| Compound | Space group | Case | Theory | Volume per atom [Å3/atom] | expt. |
|---|---|---|---|---|---|
| InRu₂W | Fm3̄m, No. 225 | - | GGA-PBEsol | 15.3 | - |
| PdAu | Pm-3m | 1 + 1 superlattice | GGA-PBEsol | 16.0 | - |
| scheelite-type CaMoO₄ | I4₁/a, No. 88 | - | r²SCAN | 13.0 | volume = 12.98 Å³/atom (diffraction) |
| GaIr₂W | P4/mmm, No. 123 | - | PET-OMat-S (machine-learned potential) | 14.7 | - |
| chalcopyrite MgSb₂Sn | - | - | HSE | 34.6 | - |
| Sc3BiSeS | Pmmn | 2 + 2 superlattice | r²SCAN | 21.8 | - |
| ordered YSi₁.₅Ge₁.₅ | C2/m, No. 12 | 2/2 SL | N12 | 18.4 | - |
| ordered CsSn₀.₅Ge₀.₅ClBr₂ | Cm, No. 8 | 1/1 SL | MACE-MPA-0 (machine-learned potential) | 38.9 | - |